r2SCAN predicts that CaLa2SnN (P2/m) has a density of states within about 0.4 eV of the Fermi level of 0.452 states/eV per atom. PBEsol predicts that the (100) surface of Ag2Cu7 (C2/m) (5.2 Å film) has a surface energy of 1.52 J/m². HISS gives AgHg2AlS4 (I-42m) (remark: doubtful) a hole mass (harmonic mean over directions) of 0.786 m_e. PBEsol gives BaSr2Pd (Cmcm) an energy of formation of -0.33 eV per atom. HISS gives PbHg4Se5 (Imm2) a calculated smallest direct gap of 1.469 eV and a hole mass (harmonic mean over directions) of 1.372 m_e. MACE-MPA-0 (machine-learned potential) gives a neutral vacant Te site (site 2 of 3) in Pb3Zn2S2Te3 (Cm) (30-site supercell, all Δμ = 0 relative to the elemental phases) a defect formation energy of 0.88 eV. PBEsol gives a (100)-oriented slab of MgRh2Zn2 (thickness: approx. 14 Å, indexing: ordered cell, substitution: Al for outermost Zn) a work function of 4.31 eV. revTPSS predicts that the (100) surface of PbSbO2I (Cmcm) (thickness t = 11.5 Å) has a calculated smallest direct gap of 1.634 eV. As measured, bulk PbSbO2I (alloy, I4/mmm) has a band gap of 2.48 eV (UV/Vis diffuse reflectance). HSE06 predicts that a neutral Fe-on-Si antisite in Zr6FeSi2 (P31m) (27-atom cell) has a density of states within about 0.4 eV of the Fermi level of 0.767 states/eV per atom. r2SCAN gives an Al-on-Si substitution in KEuSiS4 (P2_1/m) (1 out of 4) (remark: doubtful) a net spin moment of the cell of 26.49 μB. HSE12 predicts that the (001) surface of TlI3 (Pnma) (thickness t = 9.6 Å) has a calculated band gap of 3.02 eV. r²SCAN+rVV10 gives the (100) surface of V2MoO6 (P4_2/mnm) (thickness t = 7.0 Å) a density of states within about 0.2 eV of the Fermi level of 0.242 states/eV per atom, a spin polarisation near the Fermi level of 98.92 % and a largest spin moment on one atom of 1.540 μB. PET-OMat-S (machine-learned potential) predicts that the (10-10) surface of Ti2Mn3Si (P6_3/mmc) (thickness t = 12.2 Å) has a surface energy of 2.55 J/m². LDA predicts that a neutral Al vacancy in GaAlAs2 (Cm) (40-atom cell) has a density of states within about 0.4 eV of the Fermi level of 0.433 states/eV per atom. r²SCAN+SOC predicts that a Sn-on-In substitution (7-fold site) in Sr3Au2In7 (C2/m) (1 out of 21) has a density of states within about 0.4 eV of the Fermi level of 0.386 states/eV per atom. PBEsol predicts that Hg substituting for In (site 2 of 3) in In2S3 (I41/amd) (1 in 16) (remark: doubtful) has a net spin moment of the cell of 0.086 μB and a largest spin moment on one atom of 0.092 μB. r2SCAN predicts that the (001) surface of monoclinic Na3ScF6 (thickness t = 12.2 Å) has a surface energy of 0.50 J/m². PBEsol predicts that a Mn-on-Ni substitution (site 4 of 4) in MoNi9Al2 (P4/mmm) (Mn doping level: 11.1%) has a density of states within about 0.4 eV of the Fermi level of 0.791 states/eV per atom, a spin polarisation near the Fermi level of -18.22 %, a net spin moment of the cell of 2.345 μB and a largest spin moment on one atom of 2.079 μB. PBEsol predicts that the (110) surface of rutile VO2 (P4_2/mnm) (thickness t = 12.8 Å) has a density of states within about 0.2 eV of the Fermi level of 0.371 states/eV per atom, a spin polarisation near the Fermi level of 86.91 % and a largest spin moment on one atom of 1.005 μB. PET-OMat-S (machine-learned potential) predicts that the (100) surface of Eu5Pd2 (C2/c) (thickness t = 8.2 Å) has a surface energy of 0.44 J/m². PBEsol predicts that SrAg2Te2 (I4/mmm) has an energy of formation of -0.67 eV per atom. PBEsol gives the (001) surface of HfNb2Sb (Cmcm) (3.6 Å film) a density of states within about 0.2 eV of the Fermi level of 1.235 states/eV per atom. HSE12s predicts that the (100) surface of FeCo3Ni2 (C2/m) (thickness t = 10.4 Å) (remark: doubtful: it includes the strain energy of another functional's geometry) has a surface energy of 1.35 J/m². PBEsol gives the (11-20) surface of NiB4 (R-3m) (thickness t = 8.7 Å) a work function of 5.31 eV. r2SCAN predicts that BaLaNO (R3m) has a volume of 19.9 Å³ per atom. r2SCAN predicts that a neutral Ge-on-Sn antisite (site 2 of 5) in Sn5Ge2Si5 (P1) (24-atom cell, from the pure elements) has a defect formation energy of -0.05 eV. HSE12 gives a neutral vacant In site (9-fold site) in Ca3In4Ge2 (P31m) (supercell of 27 atoms) a density of states within about 0.4 eV of the Fermi level of 0.274 states/eV per atom. r²SCAN+rVV10 predicts that the (110) surface of L10 NiFe (thickness t = 3.5 Å) has a work function of 4.63 eV. MACE-MPA-0 (machine-learned potential) predicts that a Cs-on-K substitution in KNbO3 (Amm2) (1 out of 6) has a substitution energy of 1.16 eV. r²SCAN+SOC predicts that IrGe2 (C2/m) (remark: doubtful) has a density of states within about 0.4 eV of the Fermi level of 0.323 states/eV per atom. HSE06 predicts that the (11-20) surface of FrLuS2 (P6_3/mmc) (thickness t = 9.9 Å) has an ionization potential of 4.31 eV. LDA gives a neutral Sn antisite on the Ag site (site 1 of 2) in Ag2CuSnS4 (I-4) (supercell of 32 atoms) a density of states within about 0.4 eV of the Fermi level of 0.359 states/eV per atom.